PET-MAD-S 1.6 (machine-learned potential) predicts that magnesium zinc sulfide (MgZn3S4) in No. 215 (-1.5% biaxial strain in the (001) plane) has an E(ε) − E(0) of 2.122 meV/atom and an average in-plane stress (tensile positive) of -1.191 GPa.

r2SCAN gives CdAlSbSe in R3m a conduction-band effective mass of 0.12 m_e.

DD-PBE0 predicts that B2Cl3I3 in No. 174 (at 1 GPa) has a calculated band-gap energy of 4.7 eV.

r2SCAN gives Na2MoOBr5 in No. 107 (remark: not the ground state; doubtful: it relaxed to a cell whose proportions differ from the given one's by over 8%) a magnetic moment of 0.1 μB/atom.

AM05 gives scandium indium nitride (ScInN2) in No. 156 (-4.5% uniaxial strain along [1-100], other dimensions held) an E(ε) − E(0) of 22.14 meV/atom and a stress along the uniaxial loading direction (positive for tension) of -10.46 GPa.

PBEsol gives rutile vanadium dioxide in No. 136 (at 10 GPa) an atomic volume of 9 A^3/atom. In experiments on VO2 (P42/mnm) at ambient pressure, the volume is 9.77 Å³/atom (diffraction).

PET-OMAD-S (machine-learned potential) gives SrMg2InSn in I4mm (+5.4% shear strain between [110] and [001]) an E(ε) − E(0) of 6.669 meV/atom and a stress in shear of 1.429 GPa.

r2SCAN predicts that Be3Hg2Se3Te2 in No. 8 has a lowest Γ-point phonon frequency excluding acoustic modes (imaginary reported as negative) of 12.15 cm⁻¹.

r2SCAN gives Mg6PtIn2 in P-62m an atomic volume of 21 A^3/atom.

r2SCAN+D3(BJ)-ATM gives cesium copper arsenide (Cs5CuAs2) in No. 166 a ⟨ε_∞⟩ of 6.548 and a mean long-wavelength refractive index of 2.559.

WC gives the Ti-Pt-Au compound TiPtAu2 in No. 63 a calculated band-gap energy of 0.0 eV.

r2SCAN gives the Ni-Nb-Al compound NiNbAl2 in No. 123 a crystal density of 5.950 g cm⁻³, an average nearest-neighbor distance ⟨d_NN⟩ of 2.708 Å, an a-axis length of 3.916 Å, a lattice parameter c of 3.741 Å and an avg. NN distance at the Ni site (12 neighbors) of 2.728 Å.